DFT results

Formula & Symmetry & System & Method & Remark & Formation enthalpy [eV/atom] & lab value \\
\hline
SnBi & #64 & - & DFT-r2SCAN & doubtful: it includes the strain energy of another functional's geometry & 0.17 & - \\
Sn$_{3}$ZnO$_{4}$ & #25 & - & PBE+D3(BJ) & - & -1.26 & - \\
ordered Ba$_{0.75}$Sr$_{0.25}$FCl & #107 & - & PBE+D3(BJ) & doubtful: it includes the strain energy of another functional's geometry & -3.40 & - \\
InGa5Al2P8 & I-4 & - & DFT-PBE & - & -0.44 & - \\
RbNaS$_{3}$ & #36 & - & revTPSS & - & -0.79 & - \\
In$_{3}$P$_{2}$As & #119 & - & DFT-PBE & - & -0.23 & - \\
FeTeSe & #31 & - & DFT-PBE & - & -0.26 & - \\
LaSO & #64 & - & MACE-MPA-0+D3(BJ) (machine-learned potential) & - & -2.89 & - \\
In$_{3}$PSb$_{2}$ & #156 & - & PBE+D3 & doubtful: it includes the strain energy of another functional's geometry & -0.13 & - \\
wurtzite indium(III) nitride & #186 & - & DFT-PBEsol & - & -0.04 & formation enthalpy -4.8 kcal/mol (298 K) \\
ordered Ba$_{0.25}$Ca$_{0.75}$FCl & #107 & - & PET-MAD-S 1.6 (machine-learned potential) & - & -3.53 & - \\
tantalum tetratelluride & #124 & - & RPBE & - & -0.23 & - \\
Sn2SeTe & C2/m & - & PET-OMat-S (machine-learned potential) & - & -0.36 & - \\
Ga4AlP5 & I-4m2 & - & DFT-PBE & - & -0.47 & - \\
La3SiI5 & P-1 & - & PBEsol+D3 & doubtful: it includes the strain energy of another functional's geometry & -1.55 & - \\
potassium triselenide & #36 & - & PBE+D4 & doubtful: it includes the strain energy of another functional's geometry & -0.74 & - \\
ordered Sn$_{1.5}$Ge$_{1.5}$N$_{4}$ & #174 & - & MACE-MPA-0 (machine-learned potential) & - & 0.09 & - \\
ordered In$_{0.5}$Ga$_{0.5}$AlO$_{3}$ & #146 & - & DFT-PBEsol & - & -2.33 & - \\
HfZr2TiN2 & Amm2 & - & DFT-PBEsol & - & -1.40 & - \\
NbCr2 & P63/mmc & - & optB88-vdW & doubtful: it includes the strain energy of another functional's geometry & 0.00 & NbCr2 (Fd-3m): formation enthalpy -20.9 kJ/mol \\
ordered Si$_{0.125}$Ge$_{0.875}$ & #146 & - & LAK & doubtful: it includes the strain energy of another functional's geometry & 0.28 & - \\
3R-indium monoselenide & - & nanosheet, 1L & r2SCAN+D4 & doubtful: it includes the strain energy of another functional's geometry & -0.62 & - \\
ordered Zn$_{0.25}$Cd$_{0.75}$Te$_{0.5}$Se$_{0.5}$ & #35 & - & r2SCAN+D3(BJ) & - & -0.62 & - \\
ferroelectric LiTaO3 & R3c & - & DFT-PBE & doubtful: it includes the strain energy of another functional's geometry & -2.79 & formation enthalpy -1416 kJ/mol (rhombohedral, powder, 298 K, oxide melt solution calorimetry with thermochemical cycle) \\
Al$_{3}$Ni & #221 & - & MACE-MPA-0 (machine-learned potential) & - & -0.22 & Al3Ni (orthorhombic, Pnma): formation enthalpy -36 kcal/mol (298 K) \\
Hf$_{2}$ZrS$_{6}$ & #12 & nanosheet, 1L & MACE-MPA-0+D3(BJ) (machine-learned potential) & - & -1.58 & - \\
MnNi$_{4}$ & #139 & - & vdW-DF & doubtful: it includes the strain energy of another functional's geometry & 0.11 & - \\
φ-AgIn$_{2}$ & #140 & - & PW91 & doubtful: it includes the strain energy of another functional's geometry & -0.02 & - \\
InGa3Te4 & I-42m & - & DFT-PBE & - & -0.22 & - \\
Ta$_{2}$WPtSi$_{4}$ & #6 & - & PET-OMat-S (machine-learned potential) & - & -0.22 & - \\
ordered HfTa$_{0.5}$Nb$_{0.5}$Se$_{4}$ & - & nanosheet & DFT-PBEsol & doubtful: it includes the strain energy of another functional's geometry & -1.02 & - \\
Hf4PdCd & C2/m & - & PET-MAD-S 1.6 (machine-learned potential) & - & -0.27 & - \\